DFT results

A (20-1)-oriented surface of magnesium tungsten nitride Mg<sub>2</sub>WN<sub>3</sub> (C2/c) was studied in DFT-r2SCAN, where its γ<sub>surf</sub> equals 0.82 J m⁻². Within r2SCAN+U, monoclinic cupric fluoride (P2<sub>1</sub>/c) is found to have an incompressibility of 92 GPa. ordered Mg<sub>0.25</sub>Zn<sub>0.75</sub>Se (P-43m) was studied in G0W0 with spin-orbit coupling, where its calculated band-gap energy equals 2.94 eV. Na4ZnTeO6 (C2) was studied in AMSET (on r2SCAN's bands), where its photodiode electron mobility μ<sub>n</sub> equals 40.4 cm²/(V s) and its μ<sub>p</sub> in the photodiode equals 0.5 cm²/(V s). Within r2SCAN+rVV10, B2 ZrZn (310) is found to have an E<sub>vac</sub> − E<sub>F</sub> of 3.88 eV. the indium gallium oxide In<sub>2</sub>Ga<sub>4</sub>O<sub>9</sub> (C2/m) (temperature: 900, bands: hse06, carriers: electrons, doping: 19) was studied in AMSET without the carriers' screening of phonons (r2SCAN's bands fitted to HSE06's, with spin-orbit coupling), where its Seebeck coefficient calculated with AMSET at 900 K and an electron concentration of 10¹⁹ cm⁻³ equals -254 μV K⁻¹, its peak n-type thermoelectric power factor S²σ at 900 K from AMSET equals 2.6 μW/(cm K²), its maximum n-type power factor along the best axis at 900 K (AMSET) equals 2.7 μW/(cm K²), its n-type power factor anisotropy at 900 K (AMSET, best-axis peak over worst-axis value at the same doping) equals 1.1 and its ZT at optimal n-type doping (T = 900 K, assumed κ<sub>L</sub>) equals 0.19. Within DFT-HSE06, the lithium thulium sulfide Li<sub>3</sub>TmS<sub>3</sub> (R-3) (remark: 4f levels left out) is found to have a calculated band-gap energy of 4.09 eV. Li<sub>4</sub>Al<sub>3</sub>Cr<sub>3</sub>Sb<sub>2</sub>O<sub>16</sub> (Cm) was studied in r2SCAN+U, where its density equals 4.66 g/cm3 and its energy relative to the most stable decomposition products equals -1 meV atom⁻¹. Within DFT-r2SCAN, the manganese iron gallium carbide Mn<sub>2</sub>Fe<sub>4</sub>Ga<sub>2</sub>C (P4/mmm) is found to have a G of 62 GPa and an elastic modulus of 159 GPa. Ca2ZnGa7 (P-4m2) was studied in r2SCAN, with independent particles, where its extinction coefficient κ of the film at a wavelength of 193 nm equals 2.21 and its film refractive index at 193 nm equals 0.68. Within DFT-r2SCAN, a (10-12)-oriented surface of Sc-Al compound Sc<sub>3</sub>Al (P6<sub>3</sub>/mmc) is found to have a γ<sub>surf</sub> of 1.46 J m⁻². the aluminum boride Al<sub>23</sub>B<sub>50</sub> (P-1) was studied in DFT-r2SCAN, where its G equals 125 GPa and its elastic modulus equals 308 GPa. the Mn-Co-Ga compound MnCo<sub>5</sub>Ga<sub>6</sub> (P4/mmm) was studied in DFT-r2SCAN, where its site magnetic moment (max.) equals 3.17 Bohr magnetons, its volume magnetization μ<sub>0M</sub> equals 0.17 T, its unsigned degree of spin polarisation at E<sub>F</sub> equals 9 % and its E(lowest non-FM order) − E(FM) equals 26 meV per magnetic atom. Within r2SCAN+D4, AlGeTe (R-3m) is found to have an average volume per atom of 28.3 Å³ per atom. Within r2SCAN+rVV10, the lanthanum zinc silicide La<sub>3</sub>ZnSi<sub>2</sub> (Cmcm) is found to have a density of 5.68 g/cm3, an energy relative to the most stable decomposition products of 2 meV atom⁻¹, an E<sub>coh</sub> per atom of 4.69 eV atom⁻¹ and a N(E<sub>F</sub>) of 0.41 per eV per atom. the calcium indium fluoride CaIn<sub>2</sub>F<sub>8</sub> (C2/m) (element: F, site: F1) was studied in the Bethe-Salpeter equation for an X-ray absorption spectrum (on r2SCAN's bands) (remark: at one of F's 3 sites), where its BSE absorption cross-section at the first F K-edge peak equals 0.87 Mb. ZrGeSb (P4/nmm) was studied in DFT-r2SCAN, where its G equals 79 GPa and its elastic modulus equals 190 GPa. A (111)-oriented surface of Fe-Ir compound FeIr<sub>3</sub> (Pm-3m) was studied in DFT-r2SCAN, where its γ<sub>surf</sub> equals 2.30 J m⁻². the chromium manganese boride CrMnB<sub>2</sub> (Amm2) was studied in DFT-PBEsol, where its site magnetic moment (max.) equals 1.54 Bohr magnetons, its volume magnetization μ<sub>0M</sub> equals 0.00 T, its unsigned degree of spin polarisation at E<sub>F</sub> equals 0.00 % and its E(lowest non-FM order) − E(FM) equals -37 meV per magnetic atom. zirconium carbosulfide MAX phase was studied in DFT-PBEsol, where its incompressibility equals 182 GPa. Experimentally, Zr2CS (P63/mmc) has a bulk modulus of 186 GPa (powder, 295 K, synchrotron XRD in a diamond anvil cell to 46 GPa). BaAs<sub>2</sub>S<sub>4</sub> (P1) was studied in DFT-HSE06, where its calculated band-gap energy equals 1.48 eV. Within DFT-r2SCAN, SrBON (P21/c) is found to have a clamped-ion dielectric permittivity ε(∞) of 3.55, a frequency of the lowest Γ-point optical mode of 48 1/cm, a highest Γ-point phonon frequency including LO–TO splitting of 1345 1/cm and an average polar-mode frequency ⟨ω⟩ of 180 1/cm. Sc3VO6 (R-3) was studied in r2SCAN+U, with HSE06's ε∞, where its static dielectric constant equals 13.9. Within DFT-r2SCAN, a (100)-oriented surface of Sc-Ru-Ga compound ScRu<sub>4</sub>Ga<sub>3</sub> (Im-3m) is found to have a γ<sub>surf</sub> of 2.26 J m⁻². the lanthanum gallium hafnium oxide La<sub>3</sub>Ga<sub>5</sub>HfO<sub>14</sub> (P321) was studied in DFT-r2SCAN, where its κ<sub>L</sub> along the highest-κ direction at room temperature (r2SCAN, BTE) equals 1.72 W/m·K. Ca3Au (Pnma) was studied in r2SCAN+rVV10, from the optical spectrum, where its free-carrier plasma frequency ω<sub>p</sub> equals 2.90 eV. RbPSe<sub>3</sub> (P3<sub>1</sub>21) was studied in phonons at Γ and the response to a field (r2SCAN+rVV10), where its relative permittivity ε<sub>r</sub> (static, AMSET input) equals 7.6 and its effective phonon energy for polar optical scattering equals 12 meV. Within DFT-HSE06, Sn3(PO4)2 (P21/c) is found to have a calculated band-gap energy of 4.35 eV. Within DFT-HSE06, the calcium titanium oxide CaTi<sub>2</sub>O<sub>5</sub> (Pmmn) is found to have a calculated smallest valence-to-conduction band separation at the same k-point of 4.91 eV, a density of 3.44 g/cm3 and an energy relative to the most stable decomposition products of 11 meV atom⁻¹. the Y-Mg-Al compound Y<sub>3</sub>MgAl<sub>2</sub> (P-3m1) was studied in r2SCAN+rVV10, where its incompressibility equals 60 GPa. Within DFT-r2SCAN, Heusler LiNi<sub>2</sub>Ge is found to have a density of 7.38 g/cm3, an energy relative to the most stable decomposition products of 6 meV atom⁻¹, an E<sub>coh</sub> per atom of 4.01 eV atom⁻¹ and a N(E<sub>F</sub>) of 0.59 per eV per atom. Cu<sub>2</sub>GeSe<sub>3</sub> (copper germanium selenide) (Cc) was studied in DFT-HSE06, where its calculated smallest valence-to-conduction band separation at the same k-point equals 0.46 eV and its calculated E<sub>g</sub> (with SOC) equals 0.41 eV. In the lab, Cu2GeSe3 (Cc) shows a band gap of 0.81 eV (300 K, optical absorption edge).